First-principles data

compound  symmetry  case  functional  result  measured
MoRe2CrO12  P4mm  -  DFT-PBEsol  theoretical density 5.655 g/cm^3; mean NN distance 1.796 Å; cell parameter a 5.242 Å; cell parameter along the c axis 7.614 Å; average of the 6 shortest interatomic distances from the Cr site 1.854 Å  -
hexagonal cadmium selenide  -  +0.5% strain applied along the [0001] axis  PBEsol+D3(BJ)  atomic volume 27.1 Å³ per atom  unstrained CdSe (P63mc): volume 28.05 Å³/atom (diffraction)
ordered Cd0.5Zn0.5Se  P-4m2  -  HSE06@PBE  calculated band-gap energy 1.72 eV  Cd0.5Zn0.5Se (alloy, F-43m): band gap 2.1 eV (experimental value quoted from Adachi's 2009 compilation)
cubic tungsten trioxide  -  -1% strain applied along the [110] axis  MACE-MPA-0 (machine-learned potential)  strain-induced change in total energy 0.923 meV atom⁻¹; uniaxial normal stress (compression negative) -2.035 GPa  -
AlGaMn4C2  P-6m2  -  DFT-PBEsol  net magnetic moment μ 0.79 Bohr magnetons per atom  -
ordered In0.75Al0.25N  Pm  -2.25% strain applied along the [010] axis  HSE06@PBE  calculated Eg^dir 1.167 eV  -
ReSTe  P-3m1  -  vdW-DF  DOS within ~0.2 eV of EF 0.934 states/eV per atom  -
FePS4  -  sheet, on the lattice of NiPS4  DFT-PBE  net magnetic moment μ 0.17 Bohr magnetons per atom  -
GaAlNAs  Cm  ordered, space group Cm, 56% unlike pairs  AM05  calculated band-gap energy 0.00 eV  -
SnHgSe2  R-3m  -  PET-OMat-S (machine-learned potential)  lowest zone-centre optic mode frequency (negative when imaginary) 39.96 cm^-1  -
V2Cu3AgF12  Cmmm  -  PBE+U  net magnetic moment μ 0.11 Bohr magnetons per atom  -
MnCo3  Pm-3m  -  DFT-PBEsol  atomic volume 10.3 Å³ per atom  -